Simulation summary

1. LaPt<sub>2</sub>Zn<sub>2</sub> (I4/mmm): DFT (PBEsol) (remark: without LO-TO splitting) maximum zone-center phonon frequency (no LO-TO splitting) 185 cm^-1
2. O<sub>4</sub>SnTi (I-4m2): DFT (r2SCAN) atomic volume 13 A^3/atom
3. CdPb<sub>4</sub>S<sub>4</sub>Se (R3m): MACE-MPA-0 (machine-learned potential) wavenumber of the lowest-lying optical phonon at the Brillouin zone centre (negative if imaginary) 26.32 cm^-1
4. F<sub>2</sub>O<sub>9</sub>Pb<sub>2</sub>Ti<sub>4</sub> (C2/m), (010) in-plane biaxial strain of +1%: GLLB-SC CBM effective mass 1.96 m₀
5. L12 In<sub>3</sub>U: DFT (PBEsol) DOS near E<sub>F</sub> (about ±0.4 eV) 1.452 states/eV per atom, arithmetic mean of the Voigt and Reuss shear moduli 48.00 GPa, Young's modulus E in the Hill approximation 119.9 GPa, maximum local spin moment 2.396 μ_B, Voigt-Reuss-Hill Poisson ratio ν<sub>VRH</sub> 0.249, longitudinal wave speed c<sub>L</sub> in a polycrystal 3.747 km/s [measured: ordered moment = 1 μB (AuCu3 type, for U, neutron diffraction or Mössbauer)]
6. As<sub>3</sub>NaZn<sub>4</sub> (R-3m), ε_[11-20] = -1.6%, uniaxial: DFT (r2SCAN) atomic volume 20 A^3/atom [measured: unstrained As3NaZn4 (R-3m): volume = 20.61 Å³/atom (200 K, diffraction)]
7. AuPb<sub>4</sub>Pt<sub>3</sub>Sr<sub>2</sub> (P-4m2): MN15-L DOS near E<sub>F</sub> (about ±0.2 eV) 0.499 states/eV per atom
8. Ag<sub>3</sub>O<sub>4</sub>P (P-43n), ε_[001] = -1.6%, uniaxial: MACE-MPA-0 (machine-learned potential) strain energy per atom 0.537 meV per atom, uniaxial stress (+ tensile, − compressive) -0.762 GPa
9. CoFe<sub>2</sub>MnNi (Fmm2), ε_[010] = +1%, uniaxial: PET-OMat-S (machine-learned potential) atomic volume 11 A^3/atom
10. KSbSr (P6<sub>3</sub>/mmc): DFT (r2SCAN) atomic volume 35 A^3/atom
11. Au<sub>2</sub>BiSn (P-6m2), P-6m2 site ordering, fraction of unlike pairs = 100%: DFT (r2SCAN) density 12.21 g/cm3, average nearest-neighbor distance 2.851 Å
12. CGe<sub>7</sub> (Pmm2): DFT (PBEsol) DOS near E<sub>F</sub> (about ±0.2 eV) 0.071 states/eV per atom
13. Nb3Au2 (I4/mmm), +3% uniaxial strain along [001]: WC computed E<sub>gap</sub> 0.0 eV
14. AgCdAsS4 (I-4): hybrid DFT (HSE06) formation energy per atom -0.3 eV atom⁻¹
15. C<sub>18</sub>H<sub>12</sub>AgS<sub>12</sub> (P-1): HSE06+D3(BJ) computed E<sub>gap</sub> 0.0 eV
16. NiSi<sub>3</sub>Zr (Cmmm), P = 6 GPa: MS0 DOS near E<sub>F</sub> (about ±0.2 eV) 0.202 states/eV per atom